Calculated properties

monoclinic MgLu2TiO6 (010) (P2_1/c), 11.1 Å thick film / HSE03 / theoretical energy band gap 4.6 eV
monoclinic Ba2Zr3O8 (110) (C2/m), 5.7 Å thick film / SG4 / theoretical energy band gap 3.5 eV
monoclinic IrPdSi2 (010) (P2_1/m), 8.8 Å thick film / PBEsol / theoretical energy band gap 0.0 eV
BaAu (Pnma), (100) surface, 12.4 Å film / PBEsol / theoretical energy band gap 0.0 eV
Sc2HfZr3Al6 (Imm2) / HSE06 / theoretical energy band gap 0.0 eV
tetragonal Rh4PtGa5 (110) (P4/mmm), 8.3 Å thick film / HISS / theoretical energy band gap 0.0 eV
cubic MgTiIrAl (110) (F-43m), 17.5 Å thick film / PBEsol / theoretical energy band gap 0.0 eV
orthorhombic BaMnF4 (Cmc2_1) / HSEsol (remark: not the ground state) / theoretical energy band gap 4.2 eV
tetragonal FrK2NbO4 (100) (I-42m), 9.7 Å thick film / HISS / theoretical energy band gap 4.8 eV
V4WIr5 (P4/mmm), (110) surface, 5.8 Å film / r2SCAN / theoretical energy band gap 0.0 eV
tetragonal LiO2Cl (P4_2/ncm), two-dimensional crystal, 3-layer slab / GW (G0W0@PBEsol) (remark: doubtful) / theoretical energy band gap 6.3 eV
rhombohedral SbInSeTe2 (R3m) / LDA (VWN) (remark: doubtful: the gap is so narrow that the bands may be crossed or inverted) / theoretical energy band gap 0.1 eV
monoclinic BaBi2O4 (C2/m) / rev-vdW-DF2 / theoretical energy band gap 2.5 eV
tetragonal HoMn2Si2 (I4/mmm) / HSE06 / theoretical energy band gap 0.0 eV
orthorhombic ScNiGa2 (001) (Cmcm), 6.4 Å thick film / vdW-DF2 / theoretical energy band gap 0.0 eV
monoclinic ZnInGeAs3 (010) (Cm), 8.2 Å thick film / HSE06 / theoretical energy band gap 1.1 eV
hexagonal LiSrP (11-20) (P-6m2), 4.2 Å thick film / r2SCAN / theoretical energy band gap 0.0 eV
hexagonal TiS (P-6m2) / HSE06 / theoretical energy band gap 0.0 eV
YBO2Se (Cmc21), (100) surface, 11.2 Å film / vdW-DF / theoretical energy band gap 2.8 eV [measured: bulk YBO2Se (Cmc21): band gap = 3.45 eV (optical)]
cubic MgScRhPt (110) (F-43m), 4.5 Å thick film / PBEsol / theoretical energy band gap 0.0 eV
tetragonal LaIrSn3 (100) (I4mm), 9.5 Å thick film / HSE12s / theoretical energy band gap 0.0 eV
CdSn3Se4 (R-3m), (10-10) surface, 4.8 Å film / HISS / theoretical energy band gap 1.0 eV
MoCr (Pm-3m), (110) surface, 10.5 Å film / HSE06 / theoretical energy band gap 0.0 eV
In4GaP4Sb (Imm2) / BEEF-vdW (remark: doubtful: the gap is so narrow that the bands may be crossed or inverted) / theoretical energy band gap 0.1 eV